Simulation summary

* Cs₂LiInI₆ (space group P4/mmm, #123): MACE-MPA-0 (machine-learned potential) (remark: doubtful: it relaxed to a cell whose proportions differ from the given one's by over 8%; without LO-TO splitting) highest-frequency Γ mode without LO–TO splitting 166 cm⁻¹
* LaOBiS₂, sheet, in-plane strain: -0.8%, biaxial: PBE average nearest-neighbor distance 2.526 Å, vertical height h between the lowest and highest atoms 11.38 Å, min. S–1NN distance 2.508 Å, longest S bond length in the first coordination shell 2.864 Å
* Ba₂ZrTiO₆ (space group Fm-3m, #225), under 10 GPa pressure: revPBE calculated E_g^dir 2.497 eV
* Hf2ZrSi3N8 (space group P1): optB88-vdW hole conductivity effective mass (directional harmonic mean) 1.540 m_0
* NiCuAl₂ (space group Imm2, #44), uniaxial strain ε = +0.5% along [001]: PBEsol average volume per atom 12.7 Å³ per atom
* HT-clinoenstatite MgSiO₃, uniaxial strain ε = -1% along [010]: PET-OMAD-S (machine-learned potential) E_strained − E_unstrained 0.401 meV per atom, σ_uniaxial (tensile > 0) -1.185 GPa
* Li₂AuGe (space group F-43m, #216), uniaxial strain ε = +0.8% along [001]: PET-OMAD-S (machine-learned potential) average volume per atom 14.5 Å³ per atom; vs experiment: unstrained Li2AuGe (F-43m): volume = 14.68 Å³/atom (diffraction)
* TiTaNbCo₉ (space group P4mm, #99), +3% biaxial strain parallel to (110): SCAN DOS within ~0.4 eV of E_F 0.877 states/eV per atom, E_strained − E_unstrained 32.76 meV per atom, half-trace of the in-plane stress tensor (compression negative) 14.43 GPa
* Ti₂SiGe (space group P2/m, #10), -1.5% biaxial strain parallel to (001): PBE DOS within ~0.2 eV of E_F 0.556 states/eV per atom, E_strained − E_unstrained 4.367 meV per atom, half-trace of the in-plane stress tensor (compression negative) -2.863 GPa
* Hg₃S₂Se (space group P3m1, #156): PET-OMAD-S (machine-learned potential) heat of formation -0.19 eV/atom
* LaYS₃ (space group P3m1, #156), uniaxial strain ε = -0.5% along [11-20]: PBEsol lowest optical phonon frequency at Γ (imaginary shown as negative) 83.61 cm⁻¹
* In₂AlP₃ (space group I-4m2, #119): GFN1-xTB (tight binding) (remark: without LO-TO splitting) highest-frequency Γ mode without LO–TO splitting 365 cm⁻¹